Calculated properties

RbInO2 [R-3m] by BEEF-vdW (remark: without LO-TO splitting) → highest zone-center phonon 443 cm⁻¹
LiIrSSe [R3m] by PBE0 → volume 20.9 Å³ per atom
NaBiSeTe [R3m] by r2SCAN → lattice constant a 4.338 Å, lattice constant c 21.96 Å, density 6.104 g/cm³, mean distance to the nearest neighbour 3.033 Å
magnesium metasilicate post-perovskite [Cmcm], -1% uniaxial strain along [010] by PBEsol+D3(BJ) → calculated smallest direct gap 5.153 eV; vs measured: unstrained MgSiO3 (enstatite, Pbca): band gap 8.8 eV (300 K, normal-incidence specular reflectance)
TaCuGe2 [P4/nmm] by HSE06 → lowest optical phonon at the zone centre (negative if imaginary) 76.36 cm⁻¹
Al2SSe2 [Cc] by HSE06 → calculated band gap 3.56 eV
Rb2TeO2F4 [C2/m] by LDA (remark: doubtful: it includes the strain energy of another functional's geometry) → formation energy -2.32 eV per atom
rock salt gallium mononitride [Fm-3m], +4.5% biaxial strain in the (110) plane by r2SCAN → volume 10.1 Å³ per atom; vs measured: unstrained GaN (P63mc): volume 11.52 Å³/atom (diffraction)
ZnGa2SnN4 [I-42m] by r2SCAN → electron effective mass 0.12 electron masses
Tl2MgGeS4 [I-42m] by PBEsol → elastic Debye temperature 177.0 K
BaPdSbO6 [P312] by SevenNet-0 (machine-learned potential) → formation energy -1.42 eV per atom
Ti4InSiN2 [P-6m2] by LDA → volume 12.7 Å³ per atom
Mg2SiGeAs4 [I-4] by HSE06 → calculated smallest direct gap 1.910 eV
InGa2AlAs4 [Amm2] by r2SCAN → lowest optical phonon at the zone centre (negative if imaginary) 50.62 cm⁻¹
CrB-type tantalum monoboride, -0.75% uniaxial strain along [001] by PBEsol+SOC → calculated band gap 0.00 eV; vs measured: unstrained TaB (Cmcm): band gap 0 eV (a metal, no gap)
Ti7Cr [Cmmm] by SevenNet-0 (machine-learned potential) → shear modulus (Hill average) 13.87 GPa, Young's modulus (Hill average) 39.90 GPa, Poisson's ratio (Hill average) 0.438, longitudinal speed of sound in a polycrystal 5.066 km/s, transverse speed of sound in a polycrystal 1.683 km/s, elastic Debye temperature 224.4 K
BaCaNi [P21/m], +2% uniaxial strain along [100], other dimensions held by r2SCAN → energy relative to the unstrained cell 0.767 meV/atom, uniaxial stress, positive in tension 0.331 GPa
Cs2CuAuCl6 [I4/mmm] by PBE0 → calculated smallest direct gap 2.045 eV
NbAgIn2 [P4/mmm] by r2SCAN → phonon-limited resistivity at 300 K 10.5 μΩ cm
CoNiB2 [Pmn21] by PBEsol → volume 7.7 Å³ per atom
B2 MnPd [Pm-3m], -1% biaxial strain in the (110) plane by LDA (remark: not the ground state) → volume 13.7 Å³ per atom; vs measured: unstrained MnPd (Pm-3m): volume 15.63 Å³/atom (diffraction)
IrCuAl2 [P63mc] by r2SCAN → resistivity from phonons at 300 K (in the basal plane) 12.30 μΩ cm, resistivity from phonons at 300 K (along c) 18.92 μΩ cm, electron-phonon coupling constant λ 0.433, electrons' mean free path at 300 K 8.537 nm
ordered Ga0.2Al0.8As [I-4m2] by HLE16 → mean electronic relative permittivity 8.273, long-wavelength refractive index (mean over directions) 2.876
InGaB2N4 [R3m] by PET-MAD-S 1.6 (machine-learned potential) → volume 9.5 Å³ per atom